Calculated properties

Au$_{7}$W [Fm-3m] was studied in DFT (r2SCAN), where its bulk modulus equals 174 GPa.

Within MACE-MPA-0 (machine-learned potential), Pb2BiI [R-3m] is found to have a bulk modulus of 29 GPa.

Within r2SCAN+D3(BJ), epsilon-InSe is found to have a bulk modulus of 27 GPa. Measurements on InSe (R3m) find a bulk modulus of 34.6 GPa (the Reuss average, a lower bound, from the elastic constants).

CdHg$_{2}$Te$_{4}$Zn [P-4m2] was studied in DFT (r2SCAN), where its bulk modulus equals 42 GPa.

BaFeGeO$_{6}$ [P312] was studied in SevenNet-l3i5 (machine-learned potential), where its bulk modulus equals 84 GPa.

Within SevenNet-0 (machine-learned potential), AgHf$_{2}$Pd$_{3}$ [P4mm] is found to have a bulk modulus of 151 GPa.

Within PET-OMat-S (machine-learned potential), InMoO$_{4}$ [P-3m1] is found to have a bulk modulus of 32 GPa.

LiSbSr [P6$_{3}$/mmc] was studied in DFT (LDA), where its bulk modulus equals 40 GPa.

InNb$_{3}$Ru$_{4}$ [R-3m] was studied in DFT (r2SCAN), where its bulk modulus equals 225 GPa.

Within MACE-MPA-0 (machine-learned potential), Mo$_{5}$Ta$_{3}$ [R32] is found to have a bulk modulus of 186 GPa.

C$_{3}$Ge$_{7}$Si$_{6}$ [R3m] was studied in MACE-MPA-0 (machine-learned potential), where its bulk modulus equals 90 GPa.

AlGaSe$_{2}$ [P-6m2] was studied in r2SCAN+D3(BJ), where its bulk modulus equals 31 GPa.

Co2Hf3Si4 [C2/m] was studied in PET-OMat-S (machine-learned potential), where its bulk modulus equals 163 GPa.

Within PET-MAD-S 1.6 (machine-learned potential), K5AgO2Po [P4/mmm] is found to have a bulk modulus of 23 GPa.

Pt3SiGe4 [Pm] was studied in PET-OMat-S (machine-learned potential), where its bulk modulus equals 108 GPa.

Ag$_{2}$Rb$_{2}$Se$_{4}$Zr [C222] was studied in PET-MAD-S 1.6 (machine-learned potential), where its bulk modulus equals 22 GPa.

MnNSSc [P4/mmm] was studied in PET-OMat-S (machine-learned potential), where its bulk modulus equals 100 GPa.

CaGeLi$_{2}$ [Fm-3m] was studied in rev-vdW-DF2, where its bulk modulus equals 39 GPa.

Within MACE-MPA-0 (machine-learned potential), Ni3Au [P63/mmc] (on the lattice of Ni3In) is found to have a bulk modulus of 136 GPa.

Within PET-OMAD-S (machine-learned potential), LuN$_{2}$V [P6$_{3}$/mmc] (keeping the LuNbN$_{2}$ lattice) is found to have a bulk modulus of 158 GPa.

Within rVV10, ScTaS4 [P2/m] is found to have a bulk modulus of 40 GPa.

BiCa$_{2}$OPSr$_{2}$ [I4mm] was studied in SevenNet-0+D3(BJ) (machine-learned potential), where its bulk modulus equals 49 GPa.

Mn7Al2O6 [C2/m] was studied in PET-OMat-S (machine-learned potential), where its bulk modulus equals 56 GPa.

Within PET-OMAD-S (machine-learned potential), HfN$_{4}$Y$_{3}$ [Cmmm] is found to have a bulk modulus of 211 GPa.

Within MACE-MPA-0 (machine-learned potential), Mo$_{2}$TiV$_{5}$ [I4/mmm] is found to have a bulk modulus of 188 GPa.

Within hybrid DFT (HSE06), VIr [P4/mmm] (on the lattice of VCu) is found to have a bulk modulus of 444 GPa.

As$_{2}$O$_{6}$PdSr [R3m] was studied in DFT-PBEsol, where its bulk modulus equals 67 GPa.

Within DFT-PBEsol, AsCdOY [P4/nmm] (keeping the YZnAsO lattice) is found to have a bulk modulus of 116 GPa.

Within PET-OMAD-S (machine-learned potential), TaZr2Ru4Ge2Si2 [Immm] is found to have a bulk modulus of 193 GPa.

Within DFT (r2SCAN), Ag$_{2}$MgSe$_{2}$SnTe$_{2}$ [C2] is found to have a bulk modulus of 44 GPa.

Ir$_{2}$Ta [Pnma] was studied in DFT (r2SCAN), where its bulk modulus equals 319 GPa.

InNi$_{3}$ [I4/mmm] was studied in PET-OMat-S (machine-learned potential), where its bulk modulus equals 156 GPa.